Simulation summary

According to DFT (PBEsol), Zn6AuNi5 [Pmmm, no. 47] has a K0 of 167 GPa.
Measurements on Ru (hcp, P63/mmc) find a bulk modulus of 320.8 GPa. At the GFN1-xTB (tight binding) level, Ru [Fm-3m] shows a K0 of 215 GPa.
According to SevenNet-l3i5+D3(BJ) (machine-learned potential), AlIn2Sb3 [P3m1, no. 156] has a K0 of 44 GPa.
According to PET-OMAD-S+D3(BJ) (machine-learned potential), AlAgCl2Br2 [Cm, no. 8] has a K0 of 26 GPa.
At the PET-OMAD-S (machine-learned potential) level, AlSc2YN4 [I4/mmm, no. 139] shows a K0 of 195 GPa.
According to PET-OMat-S (machine-learned potential), ReFeS4 [P2/m, no. 10] has a K0 of 142 GPa.
At the DFT (PBE) level, ordered AlP0.5As0.5 [P3m1, no. 156] (at the lattice parameters of Ga2PAs) shows a K0 of 73 GPa.
According to DFT (PBE), HgZnSe2 [P3m1] has a K0 of 48 GPa.
According to DFT (PBEsol), CuLi2I3 [P-3m1, no. 164] has a K0 of 30 GPa.
According to PET-OMat-S (machine-learned potential), TiMoN2 [Cc] has a K0 of 269 GPa.
At the DFT (PBEsol) level, ordered In0.75Ga0.25P [P-43m, no. 215] shows a K0 of 70 GPa.
At the DFT (LDA) level, 2H-WTe2 [P63/mmc] shows a K0 of 56 GPa.
At the MACE-MPA-0 (machine-learned potential) level, Fe3Co3Ni4 [P4mm] shows a K0 of 192 GPa.
According to MACE-MPA-0 (machine-learned potential), InPd2Sb [Pmma, no. 51] has a K0 of 83 GPa.
At the PET-MAD-S 1.6 (machine-learned potential) level, Ti4AlC2Sb [P-6m2] shows a K0 of 138 GPa.
At the SevenNet-l3i5 (machine-learned potential) level, Y4AlGaN6 [Cm] shows a K0 of 114 GPa.
According to MACE-MPA-0 (machine-learned potential), Zn3N2O8 [P2_1/c, no. 14] has a K0 of 83 GPa.
At the DFT (PBEsol) level, ScGaN2 [P4/mmm] (on the lattice of ScAlN2) shows a K0 of 258 GPa.
According to MACE-MPA-0 (machine-learned potential), TaCrO2S2 [Cmmm, no. 65] has a K0 of 109 GPa.
At the PET-OMat-S (machine-learned potential) level, MnFe6Pt2Ni [P4mm] shows a K0 of 164 GPa.
At the PET-OMat-S (machine-learned potential) level, Zn5Ni4Pt [C2/m, no. 12] shows a K0 of 152 GPa.
According to PET-MAD-S 1.6+D3(BJ) (machine-learned potential), Hg4SSe3 [Pm] has a K0 of 51 GPa.
At the PET-OMat-S (machine-learned potential) level, AuNiMn2Sb2 [R3m, no. 160] shows a K0 of 89 GPa.
According to DFT (PBEsol), PtBe5 [F-43m, no. 216] has a K0 of 174 GPa.
Experimentally, Ti (α, P63/mmc) has a bulk modulus of 108.4 GPa. At the DFT (PBE) level, titanium [Fm-3m, no. 225] shows a K0 of 110 GPa.
According to DFT (PBEsol), ordered In0.75Al0.25P [P3m1, no. 156] has a K0 of 71 GPa.
At the SevenNet-l3i5 (machine-learned potential) level, ZnCa3O4 [P4/mmm, no. 123] shows a K0 of 109 GPa.
At the DFT (PBE) level, ScSrLi3Te4 [P-43m, no. 215] shows a K0 of 29 GPa.
According to PET-MAD-S 1.6 (machine-learned potential), ordered Ta0.5Nb0.5N [P3m1, no. 156] has a K0 of 239 GPa.
Measurements on VN (Fm-3m) find a bulk modulus of 267.7 GPa (film, from elastic constants measured by line-focus acoustic microscopy). According to GFN1-xTB (tight binding), cubic vanadium mononitride has a K0 of 163 GPa.
At the SevenNet-l3i5 (machine-learned potential) level, Ta2LaKO6 [P4/mmm, no. 123] shows a K0 of 183 GPa.
At the PET-OMAD-S (machine-learned potential) level, In2YBN4 [I4/mmm, no. 139] shows a K0 of 140 GPa.